Simulation summary

| crystal | symmetry | case | theory | remark | result | experiment |
|---|---|---|---|---|---|---|
| Au2InSnSb2(11-20) surface | R3m, No. 160 | 9.7 Å film | DFT-PBE | - | work function φ 4.21 eV | - |
| Rb2Mg8YLuSb8 | C2/m, No. 12 | - | DFT-PBEsol | - | V/N 29.0 Å3/atom | - |
| Sc3InN4 | R-3m | (11-20) surface, 4.8 Å film | DFT-PBEsol | - | mean distance to the closest neighbouring atom 2.168 Å; z_max − z_min of the slab's atomic positions 3.319 Å; minimum interatomic distance 2.058 Å | - |
| Ta2O5 | Cmmm | (010) surface, 13.0 Å film | DFT-PBEsol | - | computed band gap Eg 0.88 eV | bulk Ta2O5 (phase not stated): band gap 3.9 eV |
| GeSi5 | P3m1 | neutral Ge vacancy (site 2 of 2), 48-atom cell | DFT-PBE | - | average outward relaxation of the first-neighbor shell around the defect -0.153 Å; maximum host-atom displacement Δr_max 0.361 Å | - |
| C54 TiSi2(010) surface | - | 10.3 Å film | SevenNet-0 (machine-learned potential) | - | surface formation energy 1.42 J/m^2 | - |
| TiNiSi2 | P4/mmm | V substituting for Ti, 1 in 8 | DFT-PBEsol | - | a-axis lattice constant 3.768 Å; unit-cell parameter c 3.475 Å; average bond length at the dopant site (12 nearest neighbors) 2.573 Å; volumetric strain based on volume per atom -0.799 % | - |
| InAl2P2As | P3m1 | - | DFT-PBE | - | directionally averaged hole effective mass (harmonic mean) 0.230 mₑ | - |
| GdNiSi(100) surface | P4/nmm, No. 129 | 4.0 Å film | DFT-PBEsol | - | surface formation energy 1.51 J/m^2 | - |
| MnCoPb | P63/mmc, No. 194 | - | PET-OMat-S (machine-learned potential) | - | lowest zone-centre optic mode frequency (negative when imaginary) 53.29 cm-1 | - |
| SiGe3C4 | - | sheet | DFT-PBE | - | ionization energy 4.89 eV | - |
| GeHfO4(10-10) surface | P63mc, No. 186 | 5.2 Å film | DFT-r2SCAN | - | ionization energy 5.88 eV | - |
| CdZn2Se3(10-10) surface | P63mc, No. 186 | 7.1 Å film | DFT-PBEsol | - | ionization energy 5.57 eV | - |
| MgSiP2O8 | Amm2, No. 38 | - | SCAN | - | computed width of the largest electronic gap close to EF 4.272 eV; computed electronic gap between occupied and empty levels 4.272 eV | - |
| Be3ZnO4(010) surface | Amm2, No. 38 | 6.8 Å film | DFT (LDA) | - | EA 4.33 eV | - |
| KNaTe | Pnma | (001) surface, 18.8 Å film | BLYP | - | ionization energy 2.98 eV | - |
| chalcostibite CuSbS2 | Pnma | (010) surface, 7.7 Å film | PET-MAD-S 1.6 (machine-learned potential) | - | surface formation energy 0.29 J/m^2 | - |
| Ta3CN2(010) surface | Amm2, No. 38 | 9.2 Å film | DFT-PBEsol | - | D(E) averaged from about 0.2 eV below to about 0.2 eV above EF 0.481 states/eV per atom | - |
| HfZr3O8(001) surface | Immm, No. 71 | 3.5 Å film | AM05 | - | work function φ 5.48 eV | - |
| ScGaN2(11-20) surface | P3m1, No. 156 | 8.5 Å film | DFT-PBEsol | - | EA 2.34 eV | - |
| Na4BrCl3 | Pm-3m | - | DFT-r2SCAN | doubtful: the differences between the cells may be largely numerical noise or rounding | computed band gap Eg 5.72 eV | - |
| zinc blende ZnSe | - | - | PBE+U | - | V/N 23.8 Å3/atom | volume 22.76 Å³/atom (diffraction) |
| ZnO(110) surface | F-43m, No. 216 | 11.5 Å film | HSE06@PBE | - | computed band gap Eg 2.61 eV | bulk ZnO (zinc blende, F-43m): band gap 3.27 eV |
| LiSb | P4/mmm, No. 123 | point defect Au_Li, 1 in 16 | DFT-PBEsol | doubtful | D(E) averaged from about 0.4 eV below to about 0.4 eV above EF 0.348 states/eV per atom | - |
| CaCdC2O6 | R-3 | - | DFT-PBEsol | - | directionally averaged hole effective mass (harmonic mean) 1.960 mₑ; highest phonon frequency at q = 0 for the cell used in the calculation 1409 cm-1; ΔE_mix vs. R-3c CaCO3 and R-3c CdCO3 -0.702 meV/atom | - |
| InMnO3 | P63/mmc, No. 194 | neutral point defect V_O (4-fold site), 30-atom cell, from the pure elements | vdW-DF | not the ground state; doubtful: it includes the strain energy of another functional's geometry | defect formation energy 4.09 eV | - |
| HfPtSi | Pnma, No. 62 | - | DFT-PBEsol | - | a-axis lattice constant 6.518 Å; b-axis length 3.869 Å; unit-cell parameter c 7.493 Å | a = 6.55, b = 3.881, c = 7.505 Å (quoted from experiment, on the paper's own axes) |
| WGeSi | I4mm | (110) surface, 9.2 Å film | DFT-PBEsol | - | D(E) averaged from about 0.2 eV below to about 0.2 eV above EF 0.564 states/eV per atom | - |
| CuFeCl4 | C2/m, No. 12 | sheet, 1 layer | PET-OMat-S (machine-learned potential) | doubtful: it includes the strain energy of another functional's geometry | heat of formation -0.82 eV per atom | - |
| PdNb2S6 | C2/m | sheet, 2 layers | PBE+D3(BJ) | - | cleaving energy 0.54 J/m^2 | - |
| TiSiC2(11-20) surface | P3m1, No. 156 | 6.5 Å film | DFT-PBEsol | - | mean distance to the closest neighbouring atom 1.866 Å; z_max − z_min of the slab's atomic positions 5.095 Å; minimum interatomic distance 1.795 Å | - |
| RuCuAl12 | Amm2, No. 38 | point defect Zn_Al (next to 9 Al and 2 Ru), 1 in 48 | DFT-r2SCAN | doubtful: the k-mesh, or the interpolation on it, may be too coarse | a-axis lattice constant 8.743 Å; b-axis length 7.483 Å; unit-cell parameter c 6.635 Å | - |